Simulation summary

We ran r2SCAN meta-GGA on 14H-SiC (uniaxial strain ε = -0.8% along [1-100]) and found that its mean ε_trans is 0.111 %.
We ran DFT (PBEsol) on ordered Hf0.25Ti0.75N (Pm-3m) (cell parameters taken from HfCr3N4) and found that its electronic density of states near the Fermi level (within about 0.2 eV) is 0.387 states/eV per atom.
When ordered In0.5Ga0.5S (P-6m2) is calculated with HSE06 hybrid DFT, the calculated direct band gap is 1.915 eV.
Measurements on unstrained SnZnO3 (R-3) find an optical gap of 3.7 eV (at an unstated temperature, by optical absorption). When SnZnO3 (C2/m) (biaxially strained by +0.8% in the (100) plane) is calculated with DFT (PBE), the calculated direct band gap is 0.688 eV.
We ran PBE+D3(BJ) on ordered AlSe0.5S0.5 (P3m1) and found that its cell volume per atom is 22.9 Å³/atom.
We ran MACE-MPA-0 (machine-learned potential) on ordered AlTa0.5Nb0.5O4 (C2/m) and found that its minimum optical phonon frequency ω_min at the Γ point (imaginary modes negative) is -63.84 1/cm.
We ran DFT (PBE) on ordered GeS0.2Te0.8 (I4/mmm) (at a pressure of 1 GPa) and found that its relative change in volume ΔV/V0 is -1.970 %.
We ran PBE+D3(BJ) on Bi2MnSe2Te2 (R3m) (biaxially strained by +1% in the (0001) plane) and found that its largest atomic spin magnetic moment is 4.221 μB, its E(ε) − E(0) is 1.281 meV per atom and its mean in-plane stress σ∥ (positive = tensile) is 0.754 GPa.
When GeO2 (rutile, P42/mnm) at ambient pressure is measured, the band gap is 4.68 eV (10 K, optical absorption). When argutite (GeO2) (at a pressure of 8 GPa) is calculated with HSE06@PBE, the calculated bandgap is 4.19 eV.
We ran DFT (PBE) on ordered Si0.5Ge2.5N4 (Pm) (remark: doubtful) and found that its reciprocal of the direction-averaged inverse hole effective mass is 7.180 m0.
When Ti5S8 (C2/m) is calculated with GFN1-xTB (tight binding) (remark: doubtful: it relaxed to a cell whose proportions differ from the given one's by over 8%), the cell volume per atom is 17.7 Å³/atom.
We ran PBE+D3(BJ) on Mg3SSeTe (P3m1) and found that its effective mass of electrons is 0.22 m0.
When Os4Al13 (C2/m) (uniaxial strain ε = -0.75% along [100]) is calculated with DFT (PBE), the electronic density of states near the Fermi level (within about 0.4 eV) is 0.256 states/eV per atom, the E(ε) − E(0) is 0.602 meV per atom and the stress along the uniaxial loading direction (positive for tension) is -1.666 GPa.
We ran DFT (PBEsol) on ordered In0.5Al1.5O3 (R3) and found that its E_form is -2.66 eV atom⁻¹.
When unstrained SiS2 (bulk chain structure of edge-sharing tetrahedra, Ibam) is measured, the highest zone-centre phonon is 630 cm⁻¹ (Raman). We ran optB88-vdW on SiS2 (I-42d) (on the lattice of GeS2) (remark: doubtful: it relaxed to a cell whose proportions differ from the given one's by over 8%; without LO-TO splitting) and found that its highest optical phonon frequency at Γ is 497 1/cm.
When rock-salt ZrN (Fm-3m) is calculated with r2SCAN meta-GGA (remark: without LO-TO splitting), the highest optical phonon frequency at Γ is 488 1/cm.